Calculated properties

Crystal & Space group & System & experimental value & Theory & Remark & Highest Γ-point phonon frequency [cm-1] \\
\hline
Lu4SnC2Bi & P-6m2 & - & - & PET-OMat-S (machine-learned potential) & without LO-TO splitting & 473 \\
orthorhombic perovskite potassium niobium oxide & - & biaxial ε∥ = +0.8%, (010) plane & unstrained KNbO3 (orthorhombic perovskite, Amm2): highest zone-centre phonon 600 cm⁻¹ (ceramic, 300 K, Raman) & DFT (PBEsol) & without LO-TO splitting & 579 \\
tetragonal Ni3Al (trinickel aluminide) & I4/mmm & - & - & MACE-MPA-0 (machine-learned potential) & without LO-TO splitting & 306 \\
monoclinic MgMnSe2 & Cm & - & - & DFT (PBEsol) & not the ground state; without LO-TO splitting & 286 \\
W8Al3B & P422 & - & - & MACE-MPA-0 (machine-learned potential) & without LO-TO splitting & 518 \\
Mg2AsN3 & Cmc21 & - & - & DFT (PBEsol) & without LO-TO splitting & 823 \\
rhombohedral Ga7AlSb8 & R3m & - & - & DFT (PBEsol) & without LO-TO splitting & 321 \\
rhombohedral Al4PAs2Sb & R3m & - & - & DFT (r2SCAN) & without LO-TO splitting & 439 \\
orthorhombic Hf3CP2 & Immm & - & - & MACE-MPA-0 (machine-learned potential) & without LO-TO splitting & 423 \\
trigonal Sb2AlNAs2 & P3m1 & - & - & PET-OMAD-S (machine-learned potential) & without LO-TO splitting & 387 \\
orthorhombic BaCdPt2In & F222 & - & - & DFT (r2SCAN) & without LO-TO splitting & 143 \\
orthorhombic Eu2CdBi2 & Cmc2_1 & - & - & PET-OMat-S (machine-learned potential) & without LO-TO splitting & 121 \\